With r2SCAN+rVV10 shifted to the HSE06 gap, we obtain for C4H12Cl2PdS2 [P21/c] a refractive index in the long-wavelength limit of 1.84, an ε_∞ of 3.39, a n at 589 nm of 1.89, a birefringence Δn at long wavelengths of 0.120, a birefringence value (Δn) at λ = 589 nm of 0.147 and an Abbe number of 21.
With r2SCAN shifted to the HSE06 gap + SOC, we obtain for cubic rubidium cerium uranium oxide (Rb2CeUO6) [Fm-3m] a refractive index in the long-wavelength limit of 2.09, an ε_∞ of 4.35, a n at 589 nm of 2.17, an Abbe number of 17, a direct absorption onset at α = 1 μm⁻¹ of 3.61 eV and a computed absorption edge offset above E_g of 0.46 eV.
Calculations on Ba3B2S6 [C2/c] with r2SCAN+rVV10 shifted to the HSE06 gap yield a refractive index in the long-wavelength limit of 2.09, an ε_∞ of 4.37, a n at 589 nm of 2.16, a birefringence Δn at long wavelengths of 0.146, a birefringence value (Δn) at λ = 589 nm of 0.171 and an Abbe number of 20.
Calculations on rhombohedral silver lead mercury chloride (Ag2PbHgCl6) [R3] with r2SCAN+rVV10 shifted to the HSE06 gap yield a refractive index in the long-wavelength limit of 2.05, an ε_∞ of 4.18, a n at 589 nm of 2.12, a birefringence Δn at long wavelengths of 0.035, a birefringence value (Δn) at λ = 589 nm of 0.044 and an Abbe number of 16.
Calculations on trigonal potassium lutetium double phosphate [P-3] with r2SCAN shifted to the HSE06 gap yield a refractive index in the long-wavelength limit of 1.61, an ε_∞ of 2.60, a n at 589 nm of 1.63, a birefringence Δn at long wavelengths of 0.008, a birefringence value (Δn) at λ = 589 nm of 0.008 and an Abbe number of 71.
With r2SCAN+rVV10 shifted to the HSE06 gap, we obtain for tetragonal CsK2TaPo4 [I-42m] a refractive index in the long-wavelength limit of 2.50, an ε_∞ of 6.24, a n at 589 nm of 3.01, a birefringence Δn at long wavelengths of 0.031, a birefringence value (Δn) at λ = 589 nm of 0.075 and a direct absorption onset at α = 1 μm⁻¹ of 1.61 eV.
Calculations on rhombohedral sodium silver tin bromide (NaAgSn2Br6) [R3] with r2SCAN+rVV10 shifted to the HSE06 gap yield a refractive index in the long-wavelength limit of 2.16, an ε_∞ of 4.68, a n at 589 nm of 2.31, a birefringence Δn at long wavelengths of 0.027, a birefringence value (Δn) at λ = 589 nm of 0.040 and an Abbe number of 10.
Calculations on cubic copper iron chromium sulfide (CuFeCr4S8) [F-43m] with r2SCAN shifted to the HSE06 gap yield a refractive index in the long-wavelength limit of 3.40, an ε_∞ of 11.6, a n at 589 nm of 3.97, a direct absorption onset at α = 1 μm⁻¹ of 1.49 eV, a computed absorption edge offset above E_g of 0.44 eV and a direct absorption onset at α = 10 μm⁻¹ of 1.63 eV. Experimentally, Fe0.5Cu0.5Cr2S4 (alloy, Fd-3m) has an electronic permittivity of 15.5 (infrared reflectivity fit with Drude).
With r2SCAN+U shifted to the HSE06 gap, we obtain for cubic yttrium nickel cobalt oxide (YNi3Co4O12) [Im-3] a refractive index in the long-wavelength limit of 2.68, an ε_∞ of 7.16, a n at 589 nm of 2.96, a direct absorption onset at α = 1 μm⁻¹ of 2.49 eV, a computed absorption edge offset above E_g of 0.13 eV and a direct absorption onset at α = 10 μm⁻¹ of 2.74 eV.
With r2SCAN shifted to the HSE06 gap, we obtain for cubic rubidium manganese hydride (Rb2MnH6) [Fm-3m] a refractive index in the long-wavelength limit of 1.68, an ε_∞ of 2.82, a n at 589 nm of 1.73, an Abbe number of 20, a direct absorption onset at α = 1 μm⁻¹ of 4.55 eV and a computed absorption edge offset above E_g of 0.00 eV.
With r2SCAN+U shifted to the HSE06 gap, we obtain for hexagonal CuCr2O4H [P-6m2] a refractive index in the long-wavelength limit of 2.23, an ε_∞ of 4.95, a n at 589 nm of 2.32, a birefringence Δn at long wavelengths of 0.127, a birefringence value (Δn) at λ = 589 nm of 0.165 and an Abbe number of 17.
With r2SCAN+rVV10 shifted to the HSE06 gap, we obtain for monoclinic C26H19N3O6 [C2] a refractive index in the long-wavelength limit of 1.78, an ε_∞ of 3.17, a n at 589 nm of 1.84, a birefringence Δn at long wavelengths of 0.325, a birefringence value (Δn) at λ = 589 nm of 0.364 and an Abbe number of 19.